Computed values

- molybdenum(III) oxide (Mo2O3) in R-3c, pH: 7: a Pourbaix diagram (r2SCAN+U, with tabulated energies of ions and oxides) ΔG_pbx (pH 7, 1.23 V) 1.23 eV/atom, fraction of atoms, not counting oxygen and hydrogen, that pass into solution or the gas phase at pH 7 and a potential of 1.23 V 100 %, Pilling–Bedworth ratio for the O-containing solids formed at pH 7 and 1.23 V 0.0
- Na5Cd12In12 in I-43m, pH: 7: a Pourbaix diagram (r2SCAN, with tabulated energies of ions and oxides) ΔG_pbx (pH 7, 1.23 V) 3.54 eV/atom, fraction of atoms, not counting oxygen and hydrogen, that pass into solution or the gas phase at pH 7 and a potential of 1.23 V 59 %, Pilling–Bedworth ratio for the O-containing solids formed at pH 7 and 1.23 V 1.1